Calculated properties

## Zr4GeBi7 [Pm]
PBEsol results
volume: 25.0 Å³ per atom

## N5 Nb4 Ta1 [R$\bar{3}$m, No. 166]
PBE results
remark: doubtful
density of states within about 0.2 eV of the Fermi level: 0.428 states/eV per atom

## Ag1 Co1 Fe1 Pb1 [F$\bar{4}$3m, No. 216], under an applied pressure of 3 GPa
PBE results
lattice constant a: 6.379 Å
density: 11.00 g/cm³
mean distance to the nearest neighbour: 2.762 Å
shortest distance from Ag to its first shell of neighbours: 2.762 Å
longest distance from Ag to its first shell of neighbours: 2.762 Å
change in volume: -2.997 %

## S3 Se1 Sn1 Ti1 [P3m1, No. 156]
PBE results
remark: doubtful: the smearing may have much effect on the result
density of states within about 0.2 eV of the Fermi level: 0.562 states/eV per atom
largest spin moment on one atom: 0.000 μB

## Ge1 Hf1 O8 Si1 Ti1 [I$\bar{4}$m2, No. 119], under an applied pressure of 10 GPa
revTPSS results
electron effective mass: 0.39 electron masses

## C1 Cr5 Hf1 N5 [P3m1, No. 156]
PBE results
remark: doubtful
density: 8.191 g/cm³
mean distance to the nearest neighbour: 2.045 Å
lattice constant a: 2.771 Å
lattice constant c: 15.88 Å
mean distance from the Cr site to its 6 nearest neighbours: 2.041 Å

## Ce1 Ga1 Ni1 [P$\bar{6}$2m, No. 189]
LDA results
density: 8.776 g/cm³
mean distance to the nearest neighbour: 2.638 Å
lattice constant a: 6.677 Å
lattice constant c: 3.947 Å
mean distance from the Ce site to its 13 nearest neighbours: 3.045 Å
lab value: a = 6.951, c = 3.979 Å

## Hf1 O6 Sn2 Zr1 [P4/mmm, No. 123]
r2SCAN results
density: 7.088 g/cm³
mean distance to the nearest neighbour: 2.234 Å
lattice constant a: 4.134 Å
lattice constant c: 8.270 Å
mean distance from the Sn site to its 12 nearest neighbours: 2.923 Å

## cubic Ag2O [Pn-3m]
PBE results
volume: 18.7 Å³ per atom
lab value: volume = 17.98 Å³/atom (diffraction)

## ScHf2Nb [Pmm2], -1% biaxial strain in the (001) plane
PBE results
density of states within about 0.2 eV of the Fermi level: 0.965 states/eV per atom
mean Fermi velocity: 2.828 10⁵ m/s
energy relative to the unstrained cell: 2.413 meV/atom
mean in-plane stress, positive in tension: -1.699 GPa

## TaNbSi2 [R-3m], at 5 GPa
PBEsol results
density of states within about 0.2 eV of the Fermi level: 0.624 states/eV per atom

## Ge7 Si6 Sn1 [R3, No. 146], -0.8% (0001) biaxial strain
SCAN results
remark: doubtful: the result may have an error that comes from the set-up or the analysis
hole mass (harmonic mean over directions): 0.154 m_e